Simulation summary

At the revPBE level, B2 LiMg in Pm-3m (at 6 GPa) shows an electronic density of states near the Fermi level (within about 0.2 eV) of 0.390 states/eV per atom and an average Fermi velocity of 9.340 10⁵ m/s.

At the r²SCAN level, orthorhombic perovskite BaTiO$_{3}$ shows a calculated direct band gap of 3.052 eV. Measurements on BaTiO3 (tetragonal, P4mm) find a smallest direct gap of 3.05 eV (single crystal, 298 K, from k^2 extrapolation, optical absorption edge).

At the MACE-MPA-0 (machine-learned potential) level, Mo2CoS4 in C2/m shows a cell volume per atom of 15.3 A^3/atom. Experimentally, Mo2CoS4 (C2/m) has a volume of 15.82 Å³/atom (diffraction).

According to SevenNet-l3i5+D3(BJ) (machine-learned potential), Cs$_{2}$YAsSe in #187 ((0001) biaxial strain, ε = +1%) has a cell volume per atom of 44.6 A^3/atom.

At the HSE06@PBE level, Sr2ZrSnO6 in P4/m (+1% biaxial strain in the (110) plane) shows a calculated band gap of 5.04 eV.

At the DFT-LDA level, BaCaTi2O6 in P4/mmm (+3% biaxial strain in the (001) plane, other dimensions held) shows a calculated band gap of 1.63 eV.

According to vdW-DF, MoSnS$_{4}$ in #10 (remark: without LO-TO splitting) has a maximum zone-center phonon frequency (no LO-TO splitting) of 324 cm-1.

According to GGA-PBE, Na3Bi2PS6 in P-3m1 has a cell volume per atom of 22.6 A^3/atom.

According to GFN1-xTB (tight binding), alpha-Sn (pressure: 6 GPa) (remark: without LO-TO splitting) has a maximum zone-center phonon frequency (no LO-TO splitting) of 238 cm-1. When Sn (diamond cubic (alpha-Sn), Fd-3m) is measured, the highest zone-centre phonon is 198 cm⁻¹ (film, 300 K, Raman spectroscopy).

According to DFT-LDA, a two-dimensional structure of Sr$_{3}$SO$_{6}$ has a CBM depth below vacuum of 2.03 eV.

According to PET-OMAD-S+D3(BJ) (machine-learned potential), CuGaSSe in #25 (remark: without LO-TO splitting) has a maximum zone-center phonon frequency (no LO-TO splitting) of 331 cm-1.

According to GGA-PBEsol, HfZrTiSiO$_{8}$ in #3 ((100) biaxial strain, ε = +1%) has an E$_{strained}$ − E$_{unstrained}$ of 1.518 meV atom⁻¹ and an average in-plane stress (tensile positive) of 2.218 GPa.